First-principles data

Crystal & Space group & Case & expt. & Functional & Remark & Result \\
\hline
Zr$_2$Sn$_3$S$_5$Se$_5$ & Cm & atomically thin sheet, number of layers: 2 & - & HISS & - & theoretical electronic band gap 1.05 eV \\
HfZrMoZn & P4mm & - & - & WC & doubtful: it includes the strain energy of another functional's geometry & formation energy per atom -0.19 eV/atom \\
ZnCd$_3$Ga$_2$N$_2$O$_4$ & P1 & - & - & DFT-PBEsol & - & formation energy per atom -0.97 eV/atom \\
NbS$_2$F$_2$ & P-1 & atomically thin sheet, number of layers: 2 & - & HISS & - & E$_{vac}$ − E$_{CBM}$ 3.24 eV \\
Ti$_2$NbCo & Cmmm & - & - & DFT-PBEsol & - & θ$_D$^el 339.2 K \\
SnSi$_{11}$ & C222 & neutral Li$_{\mathrm{i}}$ center, silicon-rich, 48 atoms/cell & - & DFT (LDA) & doubtful: it includes the strain energy of another functional's geometry & ΔE$_f$ -0.23 eV \\
HfVS$_2$Se$_2$ & - & atomically thin sheet & - & hybrid DFT (HSE06) & doubtful & E$_{vac}$ − E$_F$ 5.99 eV \\
rhombohedral BiFeO$_3$ & - & Be$_{\mathrm{Fe}}$ center, substituted fraction x = 1/8 & - & TASK & - & net spin magnetic moment per cell 4 μB; largest atomic spin magnetic moment 4.123 μB \\
Au3Ag7 & C2/m & (100) surface, 7.9 Å film & - & HSE12s & - & theoretical electronic band gap 0.00 eV \\
Tl$_2$MnSiSe$_4$ & I-42m & - & - & DFT-PBEsol & not the ground state & G$_H$ 13.41 GPa; Hill Young's modulus E$_H$ 35.31 GPa; elastic modulus C$_{11}$ 47.38 GPa; elastic modulus C$_{12}$ 21.11 GPa; elastic modulus C$_{13}$ 20.10 GPa; elastic modulus C$_{33}$ 76.94 GPa \\
WC-type ZrTe & - & Cd$_{\mathrm{Zr}}$ center, substituted fraction x = 1/18 & - & DFT-PBEsol & - & mean density of states in a window of roughly ±0.4 eV centred on E$_F$ 0.361 states/eV per atom \\
CaCuSb & P6$_3$/mmc & (11-20) surface, 8.8-Å-thick slab & - & HLE17 & - & theoretical electronic band gap 1.07 eV \\
Rb2LiInF6 & Fm-3m & K substituting for Rb, 1 in 8 & - & vdW-DF3-opt1 & doubtful: it includes the strain energy of another functional's geometry & substitution energy 0.03 eV \\
Rh2O3(II)-type Fe2O3 & Pbcn & - & Fe2O3 (hematite, R-3c): band gap = 2.2 eV (direct); Fe2O3 (α, corundum, R-3c): ordered moment = 5 μB (for Fe) & hybrid DFT (HSE06) & - & theoretical largest gap near E$_F$ 2.221 eV; theoretical energy gap between occupied and unoccupied states 2.221 eV; largest atomic spin magnetic moment 4.181 μB \\
In$_5$P$_2$AsSb$_2$ & Imm2 & - & - & PET-OMat-S (machine-learned potential) & - & lowest ω$_{opt}$(Γ) (< 0 if imaginary) 35.73 1/cm \\
SnHgSe$_2$ & R3m & atomically thin sheet, 1 ML & - & hybrid DFT (HSE06) & doubtful & ionization potential 5.20 eV \\
cinnabar-type HgO & - & P$_{\mathrm{O}}$ center, substituted fraction x = 1/12 & - & r2SCAN+D3(BJ) & - & net spin magnetic moment per cell 1 μB; largest atomic spin magnetic moment 0.359 μB \\
YScRuAg & P4mm & (110) surface, 9.3-Å-thick slab & - & r2SCAN+rVV10 & doubtful: it includes the strain energy of another functional's geometry & surface energy σ 1.57 J/m2 \\
Hf$_2$GeAs$_3$ & P-4m2 & neutral Vac$_{\mathrm{As}}$ center (8-fold site), supercell of 24 atoms & - & DFT-PBEsol & - & mean density of states in a window of roughly ±0.4 eV centred on E$_F$ 0.359 states/eV per atom \\
rock-salt PbTe & - & - & volume = 33.36 Å³/atom (120 K, diffraction) & MS2 & - & mean atomic volume 33.5 Å³/atom \\
HfTaC$_2$ & P4/nmm & (110) surface, 9.0-Å-thick slab & - & DFT (r2SCAN) & - & E$_{vac}$ − E$_F$ 3.51 eV \\
BaAuNiF$_6$ & C2 & - & - & DFT (r2SCAN) & - & theoretical electronic band gap 1.00 eV \\
melilite-type Sr$_2$MnSi$_2$O$_7$ & - & neutral Vac$_{\mathrm{Si}}$ center, 48-atom host supercell, chemical potentials taken from the elemental phases & - & hybrid DFT (HSE06) & doubtful: it includes the strain energy of another functional's geometry & ΔE$_f$ 11.56 eV \\
ZnO & P3m1 & Al$_{\mathrm{Zn}}$ center (site 4 of 5), substituted fraction x = 1/15 & - & r2SCAN+D3(BJ)-ATM & - & substitution energy -2.71 eV \\
K$_2$TlBr$_3$ & Immm & - & - & DFT (r2SCAN) & - & formation energy per atom -1.74 eV/atom \\
Zr$_5$Al$_4$ & P6$_3$/mcm & In$_{\mathrm{Al}}$ center (13-fold site), substituted fraction x = 1/16 & - & DFT (r2SCAN) & - & mean density of states in a window of roughly ±0.4 eV centred on E$_F$ 0.800 states/eV per atom \\
Ti$_2$AlC & R3m & (11-20) surface, 9.1-Å-thick slab & - & DFT (r2SCAN) & - & surface energy σ 2.49 J/m2 \\
TiRhAs & P-62m & (10-10) surface, 11.1-Å-thick slab & - & r2SCAN+SOC & - & mean density of states in a window of roughly ±0.2 eV centred on E$_F$ 0.801 states/eV per atom \\
KNaZnSe$_2$ & C2/c & - & - & DFT-PBEsol & - & theoretical minimum direct band gap 1.809 eV \\
MoCS & Cmc2$_1$ & - & - & BLYP & - & mean density of states in a window of roughly ±0.4 eV centred on E$_F$ 0.226 states/eV per atom \\
ZnVO3 & Cmcm & - & - & BEEF-vdW & - & electron band mass 1.60 m₀ \\
Pd$_3$Ge & Pnma & - & - & r2SCAN+SOC & doubtful: it includes the strain energy of another functional's geometry & formation energy per atom -0.44 eV/atom \\